Computed values

Ni₃V₂O₈ (nickel orthovanadate) in Cmce, orthorhombic / vdW-DF-cx / largest single-site spin moment (m_max) 1.503 Bohr magnetons; vs lab value: ordered moment 2.28 μB (single crystal, for Ni, 0.1 K, single-crystal neutron diffraction)
KRbCoF₆ in F4̄3m, cubic / PBEsol (remark: doubtful) / enthalpy of mixing ΔH_mix from the Fm3̄m end members Rb₂CoF₆ and K₂CoF₆ 3.844 meV/atom
DyTl in Pm3̄m, cubic / PBEsol (remark: doubtful: the cells may be in different spin or electronic states, so their differences needn't come from the stated change) / D(E) averaged from about 0.4 eV below to about 0.4 eV above EF 3.282 states/eV per atom / near-EF spin polarization -79.71 % / largest single-site spin moment (m_max) 4.620 Bohr magnetons
CsNa2Li3Bi2 in P3m1 / LDA / elastic constant C11 36.65 GPa / elastic constant C12 13.75 GPa / elastic constant C13 3.78 GPa / elastic constant C33 35.01 GPa / elastic constant C44 -0.06 GPa / highest zone-center phonon frequency of the computed cell 400.9 cm^-1